Experimentally, unstrained MgO (Fm-3m) has a volume of 9.34 Å³/atom (diffraction). TPSSh predicts that h-MgO (under biaxial strain of -0.75% in the (11-20) plane) has an atomic volume of 11.0 Å^3/atom.